Calculated properties

SevenNet-0 (machine-learned potential) gives Ta2LiNaO6 (Pmm2) an arithmetic mean of the Voigt and Reuss shear moduli of 71.50 GPa and a polycrystalline Young's modulus (Hill) of 185.7 GPa.
r2SCAN gives TiTaC2 (P4/mmm) a density of states N(E) averaged over approximately EF ± 0.2 eV of 0.276 states/eV per atom and an average Fermi velocity of 7.499 10⁵ m/s.
Measurements on TaLaO4 (P21/c) find a highest zone-centre phonon of 832 cm⁻¹ (polycrystal, 97.5% dense, infrared reflectivity fit). SevenNet-0 (machine-learned potential) predicts that TaLaO4 (P-4m2) (remark: without LO-TO splitting) has an ω_max(Γ) of 662 cm-1.
PBE gives TaNbN2 (P-6m2) (+2% uniaxial strain along [0001]) a cell parameter a of 2.943 Å, a c lattice constant of 5.892 Å, a ρ of 11.34 g cm⁻³, a mean distance to the closest neighbouring atom of 2.247 Å, a shortest N–X distance (X in the first shell) of 2.246 Å and a longest center-to-vertex distance in the N coordination polyhedron of 2.252 Å.
PET-OMAD-S (machine-learned potential) gives AlScLu2O6 (P4/mmm) a volume per atom of 11.4 Å^3/atom.
PBEsol+SOC predicts that a 2D sheet of WSeTe (in-plane εxx = εyy = +2.4%) has an ionization energy of 4.70 eV.
HSE06 predicts that Ge2SbInTe5 (P3m1) (P3m1 ordering, 30% unlike pairs) has a calculated electronic band gap of 0.00 eV.
GW (G0W0 from PBE) gives Tl3AsS3 (R3m) a calculated electronic band gap of 1.30 eV.
LDA gives Al2AsSb (P3m1) a transverse acoustic velocity vT in polycrystalline form of 2.836 km/s and a Debye temperature from elastic constants of 319.5 K.
PBE+D3(BJ) gives AlAs (at p = 3 GPa) a hole effective mass (harmonic mean over directions) of 0.254 m0.
PET-MAD-S 1.6 (machine-learned potential) gives Sn3Zn2HgP6 (P-4m2) a volume per atom of 23.6 Å^3/atom.
Measurements on InP (P63mc) find a hole mass of 0.25 m_e (nanostructure, in the basal plane, magneto-photoluminescence up to 29 T). AM05 gives wurtzite InP (P63mc) a hole effective mass (harmonic mean over directions) of 0.146 m0.
MACE-MPA-0 (machine-learned potential) gives Hf2IrNi (P4/mmm) (remark: without LO-TO splitting) an ω_max(Γ) of 151 cm-1.
BLYP predicts that Al2In3ScN6 (Cm) has a me* of 0.22 m0.
LDA predicts that LiBS2 (P3m1) has a ΔHf of -0.66 eV per atom.
SevenNet-l3i5 (machine-learned potential) gives Pb3Ge5 (P3m1) (remark: doubtful: it relaxed to a cell whose proportions differ from the given one's by over 8%) a volume per atom of 30.0 Å^3/atom.
r2SCAN predicts that Nb3Zr2C2N3 (R3m) (ε_biax = +1% in the (11-20) plane) has a c lattice constant of 39.38 Å, a ρ of 7.490 g cm⁻³, a mean distance to the closest neighbouring atom of 2.238 Å, a shortest Nb–X distance (X in the first shell) of 2.199 Å, a longest center-to-vertex distance in the Nb coordination polyhedron of 2.345 Å and a strain perpendicular to the (11-20) plane of -0.629 %.
vdW-DF-cx gives K3Sb (P63/mmc) (at p = 1.5 GPa) a lowest optical phonon frequency at Γ (imaginary shown as negative) of 41.81 cm-1.
PBE predicts that TiSnPb2O6 (Pmm2) has a me* of 0.82 m0.
LDA (VWN) gives FeOsSb3As (Pm) (remark: doubtful) a density of states N(E) averaged over approximately EF ± 0.2 eV of 0.290 states/eV per atom.
SCAN gives Al2Ga5NAs6 (Cm) (remark: doubtful: it includes the strain energy of another functional's geometry) a ΔHf of -0.35 eV per atom.
PBE predicts that SnPb6Te7 (R-3) (remark: doubtful) has a hole effective mass (harmonic mean over directions) of 0.086 m0.
As measured, unstrained PtSb2 (Pa-3) has a volume of 22.28 Å³/atom (diffraction). r2SCAN predicts that pyrite-type PtSb2 (Pa-3) (ε_biax = +2% in the (001) plane) has a volume per atom of 23.6 Å^3/atom.
Measurements on Ga2MnSe4 (I-4) find a volume of 24.76 Å³/atom (diffraction). PET-OMat-S (machine-learned potential) predicts that Ga2MnSe4 (I-42m) has a volume per atom of 25.5 Å^3/atom.